First-principles data

crystal; space group; system; method; remark; result; expt.
Hf3TiSe6Te2; P2/m; S substituting for Te, 1 in 4; HSE12s; doubtful: the cells may differ in a second way, such as a distortion that only some of them made, so their differences needn't come from the stated change; density of states within about 0.4 eV of the Fermi level 0.110 states/eV per atom; -
Ga3 In1 Se4; Cm, No. 8; freestanding sheet, layer count 1; rVV10; -; formation energy -0.5 eV per atom; -
Si3 Yb5; P6₃/mcm, No. 193; -; PBEsol; -; formation energy -0.5 eV per atom; formation enthalpy -386.4 kJ/mol (298 K, Knudsen effusion mass spectrometry and weight loss)
H6 Ir1 K2 Na1; Fm3̄m, No. 225; (110) facet, slab thickness = 8.5 Å; MVS; -; electron affinity 1.6 eV; -
F5 La1 Zn1; C2/c, No. 15; neutral Cuᵢ, supercell of 28 atoms; r²SCAN+D3(BJ); -; "net spin moment of the cell 1 μB; largest spin moment on one atom 0.274 μB"; -
Pt5PdSe12; C2/m; As substituting for Se (site 4 of 4), 1 in 24; r²SCAN+rVV10+SOC; -; density of states within about 0.4 eV of the Fermi level 0.185 states/eV per atom; -
Hf1 Si8 Ti1 Zr2; Amm2, No. 38; W_Zr, 1/8 substitution; rev-vdW-DF2; -; density of states within about 0.4 eV of the Fermi level 0.326 states/eV per atom; -
Al5 V4; I4/mmm, No. 139; (001) facet, slab thickness = 7.1 Å; r2SCAN; -; work function 4.4 eV; -
Hf3ZrIn3; P63/m; (0001) surface, 12.5 Å film; r²SCAN+SOC; doubtful: it includes the strain energy of another functional's geometry; surface energy 1.3 J/m²; -
Al1 Na1 Se2; I4/mcm, No. 140; (100) facet, slab thickness = 7.5 Å; HSE06; -; calculated band gap 3.5 eV; -
C1 Hf2 N1; I4₁/amd, No. 141; P_N, 1/8 substitution; MACE-MPA-0 (machine-learned potential); -; substitution energy 3.2 eV; -
SnGe3Si10; R3m; -; optB88-vdW; -; density of states within about 0.4 eV of the Fermi level 0.090 states/eV per atom; -
Mo2 S3 Se3 V1; Cm, No. 8; -; rev-vdW-DF2; -; volume 19 Å³ per atom; -
chalcopyrite CuGaS₂; I4̄2d, No. 122; -; r2SCAN; -; "density 4.407 g/cm³; mean distance to the nearest neighbour 2.294 Å; lattice constant a 5.320 Å; lattice constant c 10.51 Å; mean distance from S to its 4 nearest neighbours 2.294 Å"; density 4.29 g/cm³ (chalcopyrite), a = 5.347 Å
TaRu2Fe; Fm-3m; (110) surface, 4.3 Å film; PBEsol; -; surface energy 2.6 J/m²; -
Al1 Ga1 P2; C2/m, No. 12; (100) facet, slab thickness = 6.4 Å; HSE06; -; surface energy 0.7 J/m²; -
Hg7BiO8; Cm; close pair; r2SCAN; -; "calculated widest gap near the Fermi level 0.499 eV; calculated gap between filled and empty levels 0.499 eV"; -
Cu1 Ti1 Zr1; P4/nmm, No. 129; Ti-site vanadium, 1/8 substitution; PBEsol; -; density of states within about 0.4 eV of the Fermi level 0.839 states/eV per atom; -
Se8 Ti1 Zr3; R3̄m, No. 166; freestanding sheet, 2 monolayers; HISS; doubtful: this k-mesh is coarse for a metal; electron affinity 5.3 eV; -
Se4 Ti1 Zr1; P2/m, No. 10; -; LDA; -; density of states within about 0.4 eV of the Fermi level 0.311 states/eV per atom; -
C5 Hf4 Zr1; I4/mmm, No. 139; (110) facet, slab thickness = 4.6 Å; HSE12s; -; calculated band gap 0.0 eV; -
CaLaCuTe3; P21/m; -; HSE06; -; shortest distance between two atoms 2.684 Å; -
Au3 Mn1 Ti4; P4/mmm, No. 123; -; PET-OMat-S (machine-learned potential); -; "shear modulus (Hill average) 43.49 GPa; Young's modulus (Hill average) 118.3 GPa; elastic constant C11 195.4 GPa; elastic constant C12 91.28 GPa; elastic constant C13 127.7 GPa; elastic constant C33 185.7 GPa"; -
Sn2Si5; P1; -; r2SCAN; -; density of states within about 0.4 eV of the Fermi level 0.082 states/eV per atom; -